Q: What does PBE0 give for rock-salt CsF (Fm-3m) (on the r2SCAN structure)?
A: The computed band-gap energy is 8.01 eV.
As measured, CsF (Fm-3m) has a band gap of 9.9 eV.

Task: estimate the B3LYP result for ilmenite-type cobalt titanium trioxide.
Answer: computed smallest valence-to-conduction band separation at the same k-point 3.91 eV

Q: What does r2SCAN+D3 give for rhombohedral titanous fluoride?
A: The heat of formation is -3.63 eV atom⁻¹.
Measurements on it find a formation enthalpy of -1436.2 kJ/mol, or -3.7213 eV/atom (298 K).

Task: estimate the revPBE result for FeSi-type RuGe.
Answer: volume 14.8 Å³/atom

Q: What does vdW-DF-cx give for rock-salt AgCl (Fm-3m)?
A: The longitudinal wave velocity v$_{l}$ is 3.31 km s⁻¹, the transverse sound speed c$_{T}$ is 1.13 km s⁻¹ and the T$_{Debye}$ is 132 K.
As measured, it has a longitudinal speed of sound of 3.132 km/s (rock salt, 293 K, Hill average of single-crystal constants, ultrasonic pulse), a transverse speed of sound of 1.206 km/s (rock salt, 300 K, Hill average of single-crystal constants, ultrasonic pulse) and a Debye temperature of 180 K.

Task: estimate the LAK result for O3-LiVO$_{2}$.
Answer: spin moment per V atom 1.48 Bohr magnetons

Q: What does GGA-PBEsol give for Sc$_{2}$Al (P6$_{3}$/mmc, hexagonal)?
A: The volume is 20.7 Å³/atom.

Task: estimate the r²SCAN result for face-centered cubic platinum.
Answer: cohesive energy 5.65 eV atom⁻¹
Experimentally, Pt (Fm-3m) has a cohesive energy of 564 kJ/mol (fcc).

Task: estimate the optB86b-vdW result for ErAu$_{2}$ (I4/mmm, tetragonal).
Answer: lattice parameter a 3.676 Å and c-axis lattice parameter 8.939 Å
Experimentally, it has a = 3.665, c = 8.932 Å (CaC2 type).

Q: What does GGA-PBEsol give for orthorhombic LaGaO3 (Pnma)?
A: The computed smallest valence-to-conduction band separation at the same k-point is 3.80 eV.
Measurements on it find a band gap of 4.4 eV (orthorhombic perovskite).

Q: What does RPBE give for yttrium vanadate (I4$_{1}$/amd, tetragonal)?
A: The electronic contribution to the dielectric constant is 4.14.

Q: What does r2SCAN+rVV10 give for YAg$_{2}$ (I4/mmm, tetragonal)?
A: The heat of formation is -0.31 eV atom⁻¹.
Measurements on it find a formation enthalpy of -79.8 kJ/mol (high-temperature direct synthesis calorimetry).